| formula | symmetry | system | functional | remark | energy of formation [eV per atom] | expt. |
|---|---|---|---|---|---|---|
| ordered W<sub>0.25</sub>Mo<sub>0.75</sub>S<sub>2</sub> | No. 187 | - | optB88-vdW | doubtful: it includes the strain energy of another functional's geometry | -1.11 | - |
| LaZn<sub>3</sub>Si<sub>2</sub> | No. 191 | P6/mmm symmetry prior to optimization | rev-vdW-DF2 | doubtful: it includes the strain energy of another functional's geometry | -0.18 | - |
| NiCdInZn | No. 99 | - | MACE-MPA-0 (machine-learned potential) | - | 0.06 | - |
| Ti<sub>3</sub>Ta<sub>2</sub>Al<sub>11</sub> | No. 99 | - | PBE | doubtful: it includes the strain energy of another functional's geometry | -0.35 | - |
| Cd<sub>2</sub>Fe<sub>2</sub>O<sub>5</sub> | No. 9 | - | PBE+U | - | -1.51 | - |
| Au2Ga2SSe3 | P3m1 | - | PET-OMAD-S (machine-learned potential) | doubtful: it includes the strain energy of another functional's geometry | -0.11 | - |
| GaAl<sub>2</sub>Sb<sub>2</sub>As | No. 156 | - | PBEsol | - | -0.15 | - |
| RuIrNi<sub>2</sub>Al<sub>4</sub> | No. 166 | - | PBE | - | -0.73 | - |
| ReNBr | No. 187 | - | rVV10 | - | 0.48 | - |
| HfZr<sub>2</sub>Nb<sub>2</sub>N<sub>5</sub> | No. 160 | - | r²SCAN | - | -1.66 | - |
| VMn<sub>5</sub>Co<sub>4</sub> | No. 123 | - | PBEsol | doubtful | -0.02 | - |
| Ti4MoCAs4 | P3m1 | - | PET-OMat-S (machine-learned potential) | - | -0.54 | - |
| ZrTi<sub>2</sub>Cr<sub>2</sub>N<sub>5</sub> | No. 160 | - | SevenNet-l3i5 (machine-learned potential) | - | -1.13 | - |
| LaPdBiSb | No. 129 | - | r2SCAN+SOC | - | -0.94 | - |
| MoTi<sub>2</sub>C<sub>2</sub>Si | No. 187 | - | LDA | - | -0.72 | - |
| C<sub>3</sub>Si<sub>3</sub>N<sub>8</sub> | No. 174 | - | PET-OMAD-S+D3(BJ) (machine-learned potential) | - | -0.33 | - |
| AlB<sub>3</sub>P<sub>4</sub> | No. 12 | - | LDA | doubtful: it includes the strain energy of another functional's geometry | 0.07 | - |
| TiAlN2 | P4/mmm | - | MACE-MPA-0 (machine-learned potential) | - | -1.34 | - |
| AgO | No. 131 | - | PBEsol | doubtful | -0.16 | AgO (P21/c): formation enthalpy = -12 kJ/mol, or -0.063 eV per atom (at 298 K) |
| TaSi<sub>3</sub>C<sub>2</sub>Ge<sub>2</sub> | No. 8 | - | PBE | doubtful: it includes the strain energy of another functional's geometry | 0.12 | - |
| Zr4MgGeC2 | P-6m2 | - | PBEsol | - | -0.70 | - |
| Mo<sub>3</sub>TiN<sub>4</sub> | No. 166 | - | LAK | doubtful: it includes the strain energy of another functional's geometry | -0.51 | - |
| Ge2SeSO6 | Pm | - | SCAN | - | -1.08 | - |
| CoPtNi<sub>6</sub> | No. 123 | - | PBE | doubtful: it includes the strain energy of another functional's geometry | -0.01 | - |
| ScTaO<sub>4</sub> | No. 115 | - | PBEsol | - | -3.17 | - |
| Ba3RhTaO7 | I4mm | - | LDA | doubtful: it includes the strain energy of another functional's geometry | -2.80 | - |
| ReTcB<sub>4</sub> | No. 12 | - | PBE | doubtful: it includes the strain energy of another functional's geometry | -0.46 | - |
| GaCdInO<sub>4</sub> | No. 160 | - | PBE | - | -1.47 | - |
| La<sub>2</sub>BiF<sub>2</sub>Cl | No. 99 | - | PBE | - | -2.59 | - |
| ordered Hg<sub>0.5</sub>Mg<sub>0.5</sub>Se | No. 156 | P3m1-type order, 12% pairs of dissimilar atoms | r²SCAN | - | -0.85 | - |
| TiSnS4 | Imma | - | PBE+rVV10L | doubtful: it includes the strain energy of another functional's geometry | -0.85 | - |
| NiPtCo | P3m1 | - | PBE | not the ground state; doubtful: it includes the strain energy of another functional's geometry | 0.05 | - |